crystal	space group	case	experiment	functional	remark	result
rock-salt ZrS	Fm-3m	-	-	DFT-LDA	-	⟨vF⟩ 8.143 10⁵ m/s; energy per atom referenced to the P4/nmm structure 72.57 meV per atom
Ag₃AlF₈	C222	uniaxial strain ∥ [100]: +2%	-	PET-MAD-S 1.6 (machine-learned potential)	-	mean atomic volume 15 Å³ per atom
C₂N₄O₄Te₃	C2/c	-	-	r²SCAN+D3(BJ)-ATM	-	formation energy per atom 0.4 eV atom⁻¹
CoNi₂Ga	P4/mmm	-	-	HISS	-	net magnetization 0.6 Bohr magnetons per atom
TaV5C4	P4/m	-	-	v2-sregTM	-	electronic DOS in a window of about ±0.2 eV centered on the Fermi energy 0.524 states/eV per atom
NaCu₂VTe₄	P4̄2m	-	-	GGA-PBEsol	-	calculated band-gap energy 0.3 eV
Zn₂Sn₂Se₃Te	P4mm	-	-	r2SCAN meta-GGA	-	mean atomic volume 25 Å³ per atom
Fe₂Co₂Ni₃	Cmmm	-	-	r2SCAN meta-GGA	-	formation energy per atom 0.0 eV atom⁻¹
MoSe₂	P6̄m2	at p = 1 GPa	MoSe2 (1H monolayer, P63/mmc): electron mass 0.8 m_e (monolayer, temperature dependence of Shubnikov-de Haas oscillation amplitude)	mTASK	doubtful	conduction-band effective mass 0.82 mₑ
Rb₄ZnCdGeSn	Cm	-	-	AM05	-	calculated lowest direct bandgap 0.418 eV
YbBr₂	Pnnm	-	a = 6.63, b = 6.93, c = 4.37 Å (diffraction, on the paper's own axes)	HSE06 hybrid DFT	doubtful: two programs disagree under PBEsol	cell parameter a 6.602 Å; lattice constant b 6.864 Å; mean nearest-neighbor separation 2.875 Å
MnFe₅Pt₂	I4/mmm	same cell size and shape as MnFe₅Co₂	-	GGA-PBEsol	-	mean nearest-neighbor separation 2.421 Å; mean distance between the platinum site and the 8 closest atoms 2.421 Å
LaPdCuLi	R3m	-	-	GGA-PBEsol	-	mean atomic volume 19 Å³ per atom
Ge₂HgS₂Te	P3̄m1	-	-	AM05	-	mean atomic volume 22 Å³ per atom
GdH₃	P6₃/mmc	+2% (0001) biaxial strain, out-of-plane dimension fixed	-	PBEsol+SOC	-	electronic DOS in a window of about ±0.2 eV centered on the Fermi energy 0.038 states/eV per atom; maximum local spin moment 6.759 Bohr magnetons; largest single-atom μ_orb (magnitude) 0.017 Bohr magnetons
ZnPtF6	P-31c	-	-	GGA-PBEsol	-	formation energy per atom -1.7 eV atom⁻¹